Simulation summary

Q: What does DFT-PBE give for a neutral indium-site vacancy (VIn) in In2GaAlO6 (space group P-6m2) (30-atom supercell, referenced to the pure elements)?
A: The E_form is 8.34 eV.

Q: What does MACE-MPA-0 (machine-learned potential) give for Ni3Bi4 (space group C2/m)?
A: The atomic volume is 21.5 Å3/atom.

As measured, InAs (F-43m) has an ionisation energy of 5.3 eV (photoemission threshold).
Q: What does PBEsol+D3(BJ) give for a (11-20)-oriented wurtzite indium(III) arsenide surface (space group P63mc) (6.4 Å thin film)?
A: The ionization energy is 5.26 eV.

Q: What does DFT-PBEsol give for ZnGa2S4 (space group I-42m)?
A: The atomic volume is 20.3 Å3/atom.

Q: What does HSE06@PBE give for the (010) surface of HfZrO4 (space group Pmmn) (7.1 Å film)?
A: The ionization energy is 7.02 eV.

Task: estimate the PW91 result for Hf3As2S3 (space group P-62m).
Answer: density of states N(E) averaged over approximately EF ± 0.2 eV 0.158 states/eV per atom

As measured, TiSe2 (single layer, (1x1) normal phase, P-3m1) has a band gap of 0.1 eV (monolayer, film, 300 K, ARPES).
Task: estimate the r²SCAN+D3(BJ)-ATM result for a free-standing 2D crystal of 1T-titanium diselenide (3-layer-thick film).
Answer: calculated bandgap energy 0.00 eV

Q: What does DFT-PBE give for Hg6S5I (space group P1) (far pair) (remark: doubtful)?
A: The pair binding energy (negative = bound) is -1.474 eV.

Q: What does DFT-PBEsol give for a neutral sulfur-site vacancy (VS) in Pb4SSe3 (space group P4/mmm) (32-atom supercell, referenced to the pure elements)?
A: The E_form is 2.19 eV.

In experiments on Li2S (Fm-3m), the volume is 15.62 Å³/atom (diffraction).
Task: estimate the SCAN result for antifluorite lithium sulphide.
Answer: atomic volume 15.4 Å3/atom

Q: What does DFT-PBEsol give for a thin film exposing the (001) face of strontium sulphide (~12 Å thick, outermost Sr replaced by Ba)?
A: The calculated min. direct gap is 2.184 eV.

Task: estimate the DFT-PBEsol result for a (100)-oriented VPtNi surface (space group Imm2) (5.3 Å thin film).
Answer: surface energy σ 2.77 J m-2

Task: estimate the revPBE result for a (110)-oriented TiNbRu2 surface (space group P4/mmm) (6.5 Å thin film) (remark: doubtful: it includes the strain energy of another functional's geometry).
Answer: surface energy σ 2.06 J m-2

Q: What does DFT-PBEsol give for a (001)-oriented Ti2VC3 surface (space group Immm) (4.5 Å thin film)?
A: The electron work function is 3.84 eV.

Q: What does DFT (LDA) give for a thin film exposing the (001) face of Ba2CuO3 (around 13 Å in thickness, indices relative to the ordered structure's axes)?
A: The electron work function is 2.04 eV.

Task: estimate the DFT-PBE result for Al3P2As (space group Pmn21).
Answer: lattice parameter along the a axis 3.946 Å, length of lattice vector b 11.85 Å, lattice parameter c 5.571 Å, crystallographic density Dx 2.777 g cm⁻³, mean nearest-neighbour (NN) spacing 2.397 Å and min. internuclear distance 2.383 Å

Task: estimate the RPBE result for a sheet of HfZrSeS3O2 (under -2% of biaxial strain in its plane) (remark: doubtful).
Answer: electron affinity χ 3.99 eV

Task: estimate the WC result for a (11-20)-oriented Co3ZnSi5 surface (space group P3m1) (3.8 Å thin film).
Answer: electron work function 4.49 eV

Task: estimate the PET-OMat-S (machine-learned potential) result for GeCSi10 (space group Cm).
Answer: atomic volume 18.8 Å3/atom

Q: What does PBE+D3 give for Cs2SnGeBr4Cl2 (space group Pmmm)?
A: The directionally averaged hole effective mass (harmonic mean) is 0.060 m_0.

Task: estimate the vdW-DF-cx result for a free-standing 2D crystal of HfSSe (space group P63mc) (3-layer-thick film).
Answer: calculated bandgap energy 0.32 eV

Task: estimate the DFT-PBE result for a (001)-oriented RuFe2 surface (space group Fmmm) (6.2 Å thin film).
Answer: electron work function 4.66 eV

Task: estimate the DFT-PBE result for Hf2TiSiO8 (space group I-4m2).
Answer: crystallographic density Dx 6.661 g cm⁻³, mean nearest-neighbour (NN) spacing 1.792 Å, lattice parameter along the a axis 6.714 Å, lattice parameter c 6.203 Å and average distance d_avg from Hf to the 8 nearest atoms 2.218 Å

Task: estimate the DFT-r2SCAN result for Mg3Zn2CdTe6 (space group P31m).
Answer: heat of formation -0.80 eV atom⁻¹